ordered Hf0.5Ti0.5Ge (Pmma) by LDA => lowest zone-center optical phonon frequency (negative if imaginary) 38.75 cm^-1
ordered AlAs0.5Sb0.5 (P3m1) by PET-OMat-S (machine-learned potential) => elastic tensor component C44 27.20 GPa, isotropic Poisson ratio (VRH) 0.263, empirically estimated Vickers hardness 4.834 GPa, isotropic aggregate VP 5.060 km s⁻¹, polycrystalline transverse sound velocity 2.871 km s⁻¹, Debye temperature (elastic) 317.6 K
Ni-Cu compound Ni3Cu (I4/mmm), +3% axial strain along [110] at fixed cross-section by MEAM (force field) => strain-induced change in total energy 8.677 meV atom⁻¹, uniaxial stress (+ tensile, − compressive) 7.885 GPa
tin platinum selenide (SnPtSe4), 2D sheet, in-plane εxx = εyy = +2.25% by GGA-PBEsol => electron affinity 4.69 eV
yttrium scandium indium nitride (YSc2InN4) (P2/m) by GGA-PBEsol => mh* (harmonic average over directions) 0.396 m0
ordered Ge2.5Si0.5N4 (F-43m) by PET-MAD-S 1.6+D3(BJ) (machine-learned potential) => E_f -0.29 eV atom⁻¹
ordered Ba0.5Sr0.5TiO3 (Amm2), +1.2% shear, axes [010] and [001] by GGA-PBE => calculated VBM–CBM gap 2.12 eV [measured: Ba0.5Sr0.5TiO3 (alloy, Pm-3m): optical gap 3.96 eV (film)]
ilmenite-type MnGeO3, under uniaxial strain of -2.4% in the [0001] direction by LDA => maximum site-projected spin moment 4.331 μB [measured: unstrained MnGeO3 (R-3): ordered moment 4.6 μB (for Mn, 4.2 K, time-of-flight neutron powder diffraction)]
Sn7ZnO8 (Pmm2), -1% biaxial strain in the (001) plane by LDA => electron effective mass 0.39 m0
Li3La (P4/mmm) by GGA-PBE (remark: without LO-TO splitting) => maximum zone-center phonon frequency (no LO-TO splitting) 293 cm^-1
ordered Sc2Hf0.5Zr0.5O5 (Amm2) by GGA-PBEsol (remark: doubtful: the differences between the cells may be largely numerical noise or rounding) => electron effective mass 2.16 m0
PbZnSSe (Pmm2) by GGA-PBE => mean atomic volume 26.6 Å3/atom
silver aluminum oxide (AgAlO2) (P3m1) by r²SCAN => mean atomic volume 12.4 Å3/atom [measured: AgAlO2 (P63/mmc): volume 11.09 Å³/atom (diffraction)]
Sb2SSeTe (R3m), +1.5% biaxial strain in the (0001) plane, other dimensions held by PBE0@PBE => calculated VBM–CBM gap 1.13 eV
Nb2CSn MAX phase (P63/mmc) by GGA-PBE => electronic DOS in a window of about ±0.2 eV centered on the Fermi energy 0.456 states/eV per atom
In2GaAlO6 (R3), +1% biaxial strain in the (0001) plane by GGA-PBEsol => unit cell dimension a 5.222 Å, lattice constant c 13.91 Å, mass per unit volume 6.407 g/cm³, mean nearest-neighbour distance 1.973 Å, minimum first-shell distance around Ga 1.965 Å, d_max from Ga to its first coordination shell 2.082 Å
PbTaCSn (R3m) by r²SCAN+rVV10 => electronic DOS in a window of about ±0.2 eV centered on the Fermi energy 0.545 states/eV per atom
T′-La2CuO4 (I4/mmm) by MACE-MPA-0 (machine-learned potential) => mean atomic volume 14.7 Å3/atom [measured: La2CuO4 (Cmce): volume 13.63 Å³/atom (diffraction)]
Y2PCl3 (P4/mmm), (100) in-plane biaxial strain of +0.75% by GGA-PBE (remark: doubtful) => electronic DOS in a window of about ±0.2 eV centered on the Fermi energy 0.251 states/eV per atom
Ti2HfCN2 (P3m1), (0001) in-plane biaxial strain of +1.2% by RPBE => electronic DOS in a window of about ±0.2 eV centered on the Fermi energy 0.373 states/eV per atom, strain-induced change in total energy 4.661 meV atom⁻¹, mean in-plane stress (negative in compression) 5.874 GPa
Al3N2As (Imm2) by GGA-PBE (remark: doubtful: it includes the strain energy of another functional's geometry) => E_f -0.80 eV atom⁻¹
BaPd2PAs (P4/mmm), (001) in-plane biaxial strain of +3% by GGA-PBEsol (remark: doubtful) => lattice constant c 11.10 Å
lanthanum scandium bismuth oxide (La2ScBiO6) (Fm-3m) by MACE-MPA-0 (machine-learned potential) => mean atomic volume 15.4 Å3/atom
ordered Hf0.25Ti0.75O2 (Pm), (001) in-plane biaxial strain of -2% by GGA-PBEsol => unit cell dimension a 5.913 Å, length of lattice vector b 3.714 Å, lattice constant c 9.367 Å, mass per unit volume 3.634 g/cm³, mean nearest-neighbour distance 1.846 Å, minimum first-shell distance around Hf 1.911 Å
lithium barium arsenide (LiBaAs) (P-6m2), (0001) in-plane biaxial strain of +2.4% by SevenNet-l3i5 (machine-learned potential) => mean atomic volume 28.8 Å3/atom
Mg3S2Te (P3m1) by SevenNet-0 (machine-learned potential) => lowest zone-center optical phonon frequency (negative if imaginary) 54.62 cm^-1
ordered In0.25Ga0.5Al0.25P (Pm), (010) in-plane biaxial strain of +1% by CHGNet 0.3.0 (machine-learned potential) => strain-induced change in total energy 1.023 meV atom⁻¹, mean in-plane stress (negative in compression) 0.775 GPa
ordered Hg0.4Zn0.6S0.8Se0.2 (Imm2) by GGA-PBE => mean atomic volume 23.5 Å3/atom
ordered Sn0.5Ge0.5Se2, 2D sheet by GGA-PBEsol => E_f -0.22 eV atom⁻¹
hcp Cu by GGA-PBE => electronic DOS in a window of about ±0.2 eV centered on the Fermi energy 0.325 states/eV per atom
2H-WSe2, (0001) in-plane biaxial strain of +2% by PBE+D3(BJ) => lowest zone-center optical phonon frequency (negative if imaginary) 25.46 cm^-1
MgHgSeTe (Pmm2) by LDA => mean atomic volume 29.5 Å3/atom